{"formula": "Au2HgGeTe4", "sg": "I-42m", "xc": "r2SCAN meta-GGA", "volume [Å³/atom]": 32}
{"formula": "CaRuZn2", "sg": "P4/mmm", "xc": "r2SCAN meta-GGA", "resistivity times mean free path, ρλ (in the basal plane) [10⁻¹⁶ Ω m²]": 19.83, "resistivity times mean free path, ρλ (along c) [10⁻¹⁶ Ω m²]": 29.22}
{"formula": "AgAs2In3S2", "sg": "P-4m2", "case": "at 1.5 GPa", "xc": "MN15", "calculated band gap [eV]": 2.1}
{"formula": "O8Sn3Zr", "sg": "Pmmm", "xc": "PBE0", "calculated band gap [eV]": 4.1}
{"formula": "Pb2HfGeN4", "sg": "Cm", "xc": "DFT (PBEsol)", "remark": "without LO-TO splitting", "top optical phonon [cm-1]": 797}
{"formula": "3R-WS2", "sg": "R3m", "case": "-1.2% uniaxial strain along [1-100]", "experimental value": "unstrained WS2 (R3m): volume 17.74 Å³/atom (diffraction)", "xc": "rev-vdW-DF2", "volume [Å³/atom]": 18}
{"formula": "Cd3S2Te2Zn", "sg": "R3m", "xc": "r2SCAN meta-GGA", "volume [Å³/atom]": 28}
{"formula": "GaIO6Pb", "sg": "P312", "case": "+0.5% biaxial strain in the (0001) plane", "xc": "r2SCAN meta-GGA", "remark": "without LO-TO splitting", "top optical phonon [cm-1]": 691}